Computed values

Al2CS [No. 166], temperature: 300 / Boltzmann equation in the hybrid HSE06+D3 / average lattice thermal conductivity at 300 K from the Boltzmann transport equation (HSE06) 72.81 W/(m K) / lattice contribution to the thermal conductivity at 300 K, minimized over direction (Boltzmann equation, HSE06 hybrid functional) 5.70 W/(m K) / ratio of largest to smallest principal lattice thermal conductivity at 300 K from the phonon Boltzmann equation at the HSE06 level 18.66 / mean ratio of phonon linewidth to phonon frequency at 300 K from the Boltzmann equation with HSE06 force constants 0.44 % / relative coherence contribution to the lattice thermal conductivity at 300 K (BTE, HSE06) 0.14 %
RuOsP8 [P-31c] / HSE06 / calculated lowest direct bandgap 0.61 eV
Ga3Mo4Se10S [P321] / DD-r2SCANH with spin-orbit coupling / DD-r²SCANH direct–fundamental gap difference Eg,dir − Eg 0.15 eV
Zn2K2As2Br [No. 139], (1 0 7) slab / r2SCAN / work function φ 4.36 eV
Ga2CdSiP4 [No. 82], temperature: 300 / r2SCAN / r2SCAN BTE lattice thermal conductivity along c at 300 K 17.80 W/(m K)
(NF3)(CF4) [Cm] / r2SCAN+rVV10 / magnetic moment 0.00 μB per atom
delafossite AgFeO2 [R-3m] / r2SCAN+U / volume 12.5 Å3/atom [experimental value: volume = 12.39 Å³/atom (diffraction)]
Bi2BaO6 [No. 162] / HSE06 / calculated lowest direct bandgap 2.85 eV / calculated band gap including spin-orbit coupling 2.84 eV [experimental value: band gap = 1.93 eV (PbSb2O6 type), band gap = 2.6 eV (powder, 295 K, diffuse reflectance)]
CdBe4Te5 [Pma2], no spin / r2SCAN+rVV10 / formation enthalpy -0.44 eV/atom
Be5Ni3Co [No. 162] / r2SCAN / mass density 6.04 g/cc / formation energy ΔEcp relative to the most competing phases 22 meV atom⁻¹ / E_coh per atom 4.56 eV/atom / density of states at the Fermi level 0.34 per eV per atom
K3AgAl4O8 [P21/c], (10-2) surface / r2SCAN+rVV10 / E_surf 1.30 J/m2
YTlTe4 [No. 129] / r2SCAN+rVV10 / magnetic moment 0.00 μB per atom
Al2BeSiS6 [No. 36] / HSE06+D3 / formation enthalpy -0.93 eV/atom
Mo4N2H [No. 119], (0 0 1) slab / r2SCAN / E_surf 1.59 J/m2
magnesium polonide [No. 166] / r2SCAN / formation enthalpy -0.72 eV/atom
WTeSe [No. 160] / r2SCAN+rVV10 / formation enthalpy -0.32 eV/atom